compound, space group, case, measured, method, remark, result
GeSe, "R-3m, rhombohedral", shear strain of +2.4% between the [1-100] and [11-20] directions, "unstrained GeSe (Pnma): smallest direct gap = 1.15 eV (single crystal, room-temperature absorption)", hybrid DFT (HSE06), doubtful: the gap is so narrow that the bands may be crossed or inverted, computed smallest direct gap 0.371 eV
CuAgS4O10, "P-1, triclinic", -, -, rVV10, -, bulk modulus 18 GPa